DFT results

When BaW2O9Te (Pnma) is measured, the volume is 14.80 Å³/atom (296 K, diffraction). HSEsol predicts that BaW<sub>2</sub>O<sub>9</sub>Te (Pnma) has an atomic volume of 14.4 Å³ per atom. r2SCAN+rVV10 gives Ag2ZnSnTeSe3 (Cm) an atomic volume of 27.2 Å³ per atom. r²SCAN predicts that YZr2Ru3 (P4/mmm) has an atomic volume of 18.1 Å³ per atom. In experiments on Pr2MgGe2 (P4/mbm), the volume is 24.42 Å³/atom (diffraction). r²SCAN predicts that Pr2MgGe2 (P4/mbm) has an atomic volume of 25.1 Å³ per atom. In experiments on AsO2 (Pnma), the volume is 13.63 Å³/atom (diffraction). r2SCAN+D4 gives AsO<sub>2</sub> (Pnma) an atomic volume of 13.5 Å³ per atom. r2SCAN+rVV10 predicts that Sc<sub>4</sub>C<sub>5</sub> (P2/m) has an atomic volume of 12.7 Å³ per atom. r²SCAN predicts that delta-Al<sub>3</sub>Pd<sub>2</sub> has an atomic volume of 15.9 Å³ per atom. r²SCAN gives Hf<sub>32</sub>C<sub>31</sub> (Pm-3m) (NM calculation) an atomic volume of 12.7 Å³ per atom. r²SCAN gives Ca13Ir2 (P-1) an atomic volume of 38.3 Å³ per atom. r²SCAN predicts that Zn<sub>2</sub>CuGd (Cmcm) has an atomic volume of 17.5 Å³ per atom. HSE06+D3 gives BiSb<sub>3</sub>S<sub>6</sub> (P2<sub>1</sub>/m) an atomic volume of 23.1 Å³ per atom. r²SCAN gives Zn<sub>2</sub>Mo<sub>3</sub>N (P4<sub>1</sub>32) an atomic volume of 12.9 Å³ per atom. r2SCANh gives Cd<sub>2</sub>Hg<sub>2</sub>MgTe<sub>5</sub> (I-4m2) an atomic volume of 34.8 Å³ per atom. r²SCAN predicts that SnTiO<sub>4</sub> (I4<sub>1</sub>md) has an atomic volume of 11.3 Å³ per atom. In the lab, NiRb2O2 (I4/mmm) shows a volume of 22.82 Å³/atom (diffraction). r2SCANh predicts that NiRb<sub>2</sub>O<sub>2</sub> (I4/mmm) has an atomic volume of 22.5 Å³ per atom. r2SCANh predicts that NiZnSi<sub>2</sub>O<sub>6</sub> (C2/c) has an atomic volume of 10.7 Å³ per atom.